DFT results

Crystal & Space group & Case & Functional & Result & experiment \\
\hline
MoSSe & Cm, #8 & 2D sheet, 5-layer slab & HSE06@PBE & theoretical band gap 1.27 eV & MoSSe (P3m1): optical gap = 1.68 eV (film, 1 layer, photoluminescence) \\
HgZn$_{3}$S$_{4}$ (mercury zinc sulfide) & Cm, #8 & (0 1 0) slab, film thickness 5.8 Å & GGA-PBEsol & theoretical smallest direct gap 2.153 eV & - \\